First-principles data

LaAgF4 (R-3m) | DFT (PBEsol) (remark: doubtful) | directionally averaged hole effective mass (harmonic mean) 3.581 m_e
alpha-LiGaO2(11-20) surface (R-3m), 8.7 Å thick layer | HSE06@PBE | theoretical Eg 4.4 eV; vs lab value: bulk LiGaO2 (Pna21): band gap = 5.6 eV (powder, optical band gap)